crystal & symmetry & case & functional & bulk modulus K [GPa] & observed \\
\hline
orthorhombic ordered K$_{0.5}$Na$_{0.5}$LiTe & Pmma & SL with (m, n) = (1, 1) & MACE-MPA-0+D3(BJ) (machine-learned potential) & 27 & - \\
NbTiN2 & P-3m1 & - & MACE-MPA-0 (machine-learned potential) & 332 & - \\
orthorhombic AgAu$_2$In & Pmm2 & - & PET-MAD-S 1.6 (machine-learned potential) & 82 & - \\
hexagonal ordered W$_{0.5}$Mo$_{0.5}$N & P6$_3$/mmc & - & MACE-MPA-0 (machine-learned potential) & 444 & - \\
trigonal Al$_2$As$_2$GaN$_2$Sb & P3m1 & SL with (m, n) = (1, 1) & MACE-MPA-0 (machine-learned potential) & 80 & - \\
monoclinic CHf$_2$N$_3$Zr$_2$ & C2/m & SL with (m, n) = (2, 2) & PET-OMAD-S (machine-learned potential) & 242 & - \\
rhombohedral ordered MoSTe$_{0.5}$Se$_{0.5}$ & R3m & SL with (m, n) = (1, 1) & LDA & 62 & - \\
trigonal AsMg$_3$P & P$\bar{3}$m1 & SL with (m, n) = (2, 2) & PBEsol & 60 & - \\
trigonal ordered Cd$_{0.75}$Hg$_{0.25}$S$_{0.5}$Te$_{0.5}$ & P3m1 & - & PET-MAD-S 1.6 (machine-learned potential) & 46 & - \\
monoclinic ordered Hf$_{0.25}$Zr$_{0.25}$Ti$_{0.5}$N & Cm & SL with (m, n) = (1, 1) & MACE-MPA-0 (machine-learned potential) & 248 & - \\
orthorhombic ordered Ba$_{0.5}$Sr$_{0.5}$O$_2$ & Amm2 & SL with (m, n) = (1, 1) & SevenNet-0 (machine-learned potential) & 49 & - \\
monoclinic NiPd$_2$Si$_4$Ti & Pm & - & MACE-MPA-0 (machine-learned potential) & 131 & - \\
hexagonal C$_3$NbTa$_2$ & P$\bar{6}$2m & - & PET-OMat-S (machine-learned potential) & 272 & - \\
rhombohedral BiO$_3$Ru & R3c & - & MACE-MPA-0 (machine-learned potential) & 123 & - \\
tetragonal Al$_2$AsBi & P$\bar{4}$m2 & - & MACE-MPA-0 (machine-learned potential) & 51 & - \\
monoclinic Co$_2$CuNi & P2/m & - & SevenNet-l3i5 (machine-learned potential) & 200 & - \\
trigonal ordered Cd$_{0.5}$Zn$_{0.25}$Hg$_{0.25}$S$_{0.5}$Se$_{0.5}$ & P3m1 & SL with (m, n) = (3, 3) & Stillinger-Weber (force field) & 63 & - \\
Y2Fe2CuNi6Pt & P-6m2 & 1 + 1 superlattice & MACE-MPA-0 (machine-learned potential) & 153 & - \\
SnPbGeSi & Pmm2 & 1 + 1 superlattice & SevenNet-0 (machine-learned potential) & 51 & - \\
Co3Ni & Imm2 & - & SevenNet-l3i5 (machine-learned potential) & 154 & - \\
trigonal ordered Zr$_2$CSe$_{0.5}$S$_{0.5}$ & P$\bar{3}$m1 & SL with (m, n) = (2, 2) & MACE-MPA-0 (machine-learned potential) & 161 & - \\
ZrVRe & Imma & - & PET-OMAD-S (machine-learned potential) & 180 & - \\
orthorhombic CNNbTa & Pmm2 & SL with (m, n) = (1, 1) & PBE & 300 & - \\
trigonal Ge$_2$PbSi & P3m1 & - & PET-OMAD-S (machine-learned potential) & 53 & - \\
CoNiGeSi & P21/m & 1 + 1 superlattice & MACE-MPA-0 (machine-learned potential) & 155 & - \\
monoclinic Fe$_2$PSSb$_2$ & Pm & - & PET-OMat-S (machine-learned potential) & 108 & - \\
Al2SbAs & Pmc21 & 1 + 1 superlattice & PET-OMat-S (machine-learned potential) & 58 & - \\
tetragonal ordered Hf$_{0.5}$Zr$_{0.5}$Ge$_{0.5}$Si$_{0.5}$S & P$\bar{4}$m2 & SL with (m, n) = (2, 2) & PET-OMat-S (machine-learned potential) & 124 & - \\
trigonal GeSSe & P3m1 & - & LDA & 48 & - \\
cubic SrH$_2$ (strontium hydride) & Fm$\bar{3}$m & - & PBEsol & 38 & SrH2 (P63/mmc): bulk modulus 42.4 GPa (extrapolated to zero pressure from above about 7 GPa, at room temperature, by x-ray diffraction under compression, on a powder) \\
TaVC & P3m1 & - & SevenNet-0 (machine-learned potential) & 200 & - \\
tetragonal Fe$_4$Ni$_2$PdPt & P4/mmm & SL with (m, n) = (1, 1) & PET-OMat-S (machine-learned potential) & 162 & - \\